First-principles data

Q: What does r²SCAN give for L12 Pt3Cr (space group No. 221) (+0.75% biaxial strain parallel to (001))?
A: The magnetic moment is 0.76 μB per atom.
When unstrained Cr0.25Pt0.75 (Pm-3m) is measured, the saturation moment per atom is 0.63 μB (spontaneous magnetization).